{"formula": "hexagonal CrSi2", "case": "+0.75% (0001) biaxial strain", "lab value": "unstrained CrSi2 (P6422): volume = 12.02 Å³/atom (diffraction)", "xc": "HSE06", "cell volume per atom [Å³/atom]": 11.5}